First-principles data

We ran r2SCAN on tantalum titanium silicide (TaTiSi) (P4/nbm, #125) (SL with (m, n) = (2, 2)) and found that its enthalpy of formation is -0.7 eV/atom.
We ran r²SCAN+rVV10 on a nanosheet of At2 Pb1 (parallel-stacked bilayer, At on top of Pb) and found that its ionisation energy is 6.0 eV.
When copper nickel carbide (Cu3Ni3C2) (R-3, #148) (SL with (m, n) = (2, 2)) is calculated with PBEsol (remark: doubtful: the average over energy may be far from the value at the Fermi level itself, and can even change the other way), the electronic density of states near the Fermi level (within about 0.4 eV) is 0.433 states/eV per atom.
When cesium palladium bismuth antimonide (Cs2PdBiSb) (Amm2, #38) (SL with (m, n) = (1, 1)) is calculated with PBEsol (remark: doubtful), the mh* (harmonic average over directions) is 1.032 m_e.
We ran MACE-MPA-0 (machine-learned potential) on L12 Pt3Ag (Pm-3m) and found that its volume per atom is 16 Å³ per atom. In the lab, it shows a volume of 14.83 Å³/atom (diffraction).
When Nb4Se3S3 (Pm) (1 + 1 superlattice) is calculated with PET-MAD-S 1.6 (machine-learned potential), the isotropic shear modulus μ (Hill approximation) is 39.34 GPa, the modulus of elasticity (Hill average) is 100.6 GPa, the highest zone-center phonon frequency of the computed cell is 397.3 cm^-1, the Poisson's ratio νH in the Hill approximation is 0.279, the polycrystalline longitudinal elastic wave velocity vl is 4.633 km s⁻¹ and the transverse wave speed cT in a polycrystalline solid is 2.564 km s⁻¹.
When marcasite-type osmium dinitride is calculated with PBEsol, the elastic-constant Debye temperature TD is 672.5 K.
When cesium zinc arsenide (CsZnAs) (P63/mmc, #194) is calculated with PBEsol, the enthalpy of formation is -0.4 eV/atom.
When intermetallic MnFe3 (P4/mmm, #123) is calculated with PBEsol, the enthalpy of formation is 0.0 eV/atom.
We ran PBEsol on intermetallic Ir4Co3Ni3 (P4/mmm, #123) (SL with (m, n) = (1, 1)) and found that its volumetric mass density is 15.61 g/cm3, its avg. NN distance rNN is 2.525 Å, its lattice parameter a is 2.612 Å, its unit-cell edge length c is 17.49 Å, its mean bond length at the Ni site for 12-fold coordination is 2.561 Å and its mean bond length at the Co site for 12-fold coordination is 2.556 Å.
When As1 Cu1 P1 Zr2 (P3m1, #156) (SL with (m, n) = (4, 4)) is calculated with PBEsol, the enthalpy of formation is -1.0 eV/atom.
When thorium tin lead sulfide (Th2SnPbS6) (P-1, #2) (SL with (m, n) = (2, 2)) is calculated with HSE06, the mean bond length at the Pb site for 6-fold coordination is 2.964 Å.
When intermetallic Mn4Al2InGa (P4/mmm, #123) (SL with (m, n) = (1, 1)) is calculated with rVV10, the K0 is 126 GPa.
When Ta2Ti2WRu3 (P4mm) (2 + 2 superlattice) is calculated with PBEsol, the computed band-gap energy is 0.0 eV.
When AlB2-type chromium diboride (P6/mmm, #191) is calculated with HISS, the computed band-gap energy is 0.0 eV. Measurements on it find a band gap of 0 eV (a metal, no gap).
We ran WC on zinc silicide (Zn2Si) (Fm-3m, #225) and found that its computed band-gap energy is 0.0 eV.
When intermetallic Mo2Ni3Pt3 (R-3m, #166) (SL with (m, n) = (1, 1)) is calculated with PBEsol (remark: doubtful), the largest single-site spin moment (m_max) is 0.701 Bohr magnetons.
When iron gallium germanide (Fe2GaGe) (Fm-3m, #225) is calculated with MACE-MPA-0 (machine-learned potential), the volume per atom is 12 Å³ per atom.
We ran r2SCAN on Hg2 Mg1 S1 Se4 Te1 Zn3 (Cm, #8) (SL with (m, n) = (1, 1)) and found that its volume per atom is 26 Å³ per atom.
When RbCuC2 (P42/mmc) is calculated with r2SCAN, the median ħω of optical transitions is 4.573 eV.
We ran PBEsol on intermetallic Pd4NiCu3 (P4/mmm, #123) and found that its lattice parameter a is 4.128 Å, its unit-cell edge length c is 6.064 Å, its volumetric mass density is 10.85 g/cm3, its avg. NN distance rNN is 2.558 Å and its mean bond length at the Pd site for 8-fold coordination is 2.561 Å.
When intermetallic Ni2Sn3 (P-3m1, #164) is calculated with PBEsol, the electronic density of states near the Fermi level (within about 0.4 eV) is 0.541 states/eV per atom, the isotropic shear modulus μ (Hill approximation) is 22.31 GPa, the modulus of elasticity (Hill average) is 62.07 GPa, the C11 is 144.3 GPa, the C12 is 83.82 GPa and the C13 is 81.50 GPa.
We ran vdW-DF-cx on intermetallic AgAuIn4 (P4/nbm, #125) (SL with (m, n) = (1, 1)) (remark: doubtful) and found that its electronic density of states near the Fermi level (within about 0.4 eV) is 0.351 states/eV per atom.
We ran PET-OMat-S (machine-learned potential) on CaCoAuGe2 (I-4m2) and found that its C44 is 33.99 GPa, its highest zone-center phonon frequency of the computed cell is 220.3 cm^-1, its Poisson's ratio νH in the Hill approximation is 0.325, its polycrystalline longitudinal elastic wave velocity vl is 3.914 km s⁻¹, its transverse wave speed cT in a polycrystalline solid is 1.993 km s⁻¹ and its elastic-constant Debye temperature TD is 249.9 K.